Computed values

Crystal & Symmetry & Case & Functional & Remark & Result & experimental value \\
\hline
orthorhombic PtCu$_5$ & #65 & uniaxially strained by -2% along [001] & PBEsol & - & density of states within about 0.2 eV of the Fermi level 0.314 states/eV per atom; energy relative to the unstrained cell 1.554 meV/atom; uniaxial stress, positive in tension -1.831 GPa & - \\
tetragonal WCrN & #129 & - & PBEsol & - & density of states within about 0.2 eV of the Fermi level 0.531 states/eV per atom & - \\
rhombohedral InBP$_2$ & #160 & ε$_{biax}$ = -2% in the (0001) plane & PBE+D3 & - & density of states within about 0.2 eV of the Fermi level 0.152 states/eV per atom; mean Fermi velocity 3.969 10⁵ m/s; energy relative to the unstrained cell 6.145 meV/atom; mean in-plane stress, positive in tension -2.529 GPa & - \\
hexagonal ScFeGe & #189 & - & MS2 & - & density of states within about 0.2 eV of the Fermi level 0.642 states/eV per atom; spin polarisation near the Fermi level -24.78 %; largest spin moment on one atom 2.322 μB & ordered moment 0.53 μB (hexagonal Fe2P-type, single crystal, for Fe, 4 K, single-crystal neutron diffraction) \\
Ru2Si & P63/mmc & at 3 GPa & LAK & - & density of states within about 0.2 eV of the Fermi level 0.737 states/eV per atom; spin polarisation near the Fermi level -43.76 %; largest spin moment on one atom 1.171 μB & - \\
trigonal CrWN$_2$ & #164 & uniaxially strained by +2% along [0001] & PBE & doubtful & density of states within about 0.2 eV of the Fermi level 0.661 states/eV per atom; mean Fermi velocity 4.639 10⁵ m/s; energy relative to the unstrained cell 7.547 meV/atom; uniaxial stress, positive in tension 13.14 GPa & - \\
WMo & R-3m & - & LDA & - & density of states within about 0.2 eV of the Fermi level 0.783 states/eV per atom; mean Fermi velocity 6.908 10⁵ m/s; energy relative to the Cmm2 structure 407.0 meV/atom & - \\
orthorhombic TaOS & #65 & - & LDA & - & density of states within about 0.2 eV of the Fermi level 0.481 states/eV per atom & - \\
SnGe3Si & R3m & - & PBE & - & density of states within about 0.2 eV of the Fermi level 0.052 states/eV per atom & - \\
WHfS3Te & P3m1 & on the lattice of WMoS3Te & rev-vdW-DF2 & - & density of states within about 0.2 eV of the Fermi level 0.602 states/eV per atom & - \\
tetragonal Sr$_2$SbTaO$_6$ & #123 & 8 GPa & r2SCAN & doubtful & density of states within about 0.2 eV of the Fermi level 0.236 states/eV per atom & - \\
orthorhombic CuMnCl$_4$ & #65 & - & PBEsol & - & density of states within about 0.2 eV of the Fermi level 0.490 states/eV per atom; spin polarisation near the Fermi level 99.57 %; largest spin moment on one atom 3.891 μB & - \\
monoclinic HfTiSi$_2$ & #11 & uniaxially strained by +2% along [010] & BLYP & - & density of states within about 0.2 eV of the Fermi level 0.258 states/eV per atom & - \\
orthorhombic Pd$_5$PtGe$_3$ & #38 & ε$_{biax}$ = -3% in the (001) plane & PBEsol & - & density of states within about 0.2 eV of the Fermi level 0.223 states/eV per atom; energy relative to the unstrained cell 13.95 meV/atom; mean in-plane stress, positive in tension -4.733 GPa & - \\
B2 YRh & #221 & - & LDA & doubtful & density of states within about 0.2 eV of the Fermi level 0.519 states/eV per atom; mean Fermi velocity 4.885 10⁵ m/s & - \\
hexagonal Ni2In & P63/mmc & at 8 GPa & PBE & doubtful: the average over energy may be far from the value at the Fermi level itself, and can even change the other way & density of states within about 0.2 eV of the Fermi level 0.619 states/eV per atom & - \\
B2 CoAl & #221 & - & LDA (VWN) & - & density of states within about 0.2 eV of the Fermi level 0.505 states/eV per atom; mean Fermi velocity 3.106 10⁵ m/s & - \\
orthorhombic TiPtSi$_2$ & #31 & ε$_{biax}$ = +1% in the (001) plane & PBE & - & density of states within about 0.2 eV of the Fermi level 0.382 states/eV per atom; energy relative to the unstrained cell 2.280 meV/atom; mean in-plane stress, positive in tension 2.439 GPa & - \\
orthorhombic CuSnO$_2$ & #74 & - & PBE & not the ground state & density of states within about 0.2 eV of the Fermi level 0.363 states/eV per atom; spin polarisation near the Fermi level 13.52 %; largest spin moment on one atom 0.427 μB & - \\
orthorhombic TaSiCSn & #25 & - & PBEsol & - & density of states within about 0.2 eV of the Fermi level 0.526 states/eV per atom & - \\
Ce3Tl & Pm-3m & - & PBEsol & - & density of states within about 0.2 eV of the Fermi level 3.300 states/eV per atom; mean Fermi velocity 1.247 10⁵ m/s; spin polarisation near the Fermi level 37.49 %; largest spin moment on one atom 0.647 μB & - \\
orthorhombic AgCu$_3$Ni$_2$Sn$_2$ & #38 & (010) biaxial strain, ε$_∥$ = +3%, ε$_⊥$ = 0 & PBE & - & density of states within about 0.2 eV of the Fermi level 0.494 states/eV per atom; energy relative to the unstrained cell 19.45 meV/atom; mean in-plane stress, positive in tension 6.696 GPa & - \\
HfO6Pb2Ru & Fm-3m, cubic & uniaxial strain ε = +1.5% along [110] & PBEsol & - & density of states within about 0.2 eV of the Fermi level 0.303 states/eV per atom; spin polarisation near the Fermi level -77.87 %; largest spin moment on one atom 1.358 μB; energy relative to the unstrained cell 1.596 meV/atom; uniaxial stress, positive in tension 2.780 GPa & - \\
cubic YP & #225 & - & PBE & - & density of states within about 0.2 eV of the Fermi level 0.106 states/eV per atom; shear modulus (Hill average) 59.17 GPa; Young's modulus (Hill average) 144.3 GPa; elastic constant C11 199.9 GPa; elastic constant C12 28.81 GPa; elastic constant C44 46.05 GPa & - \\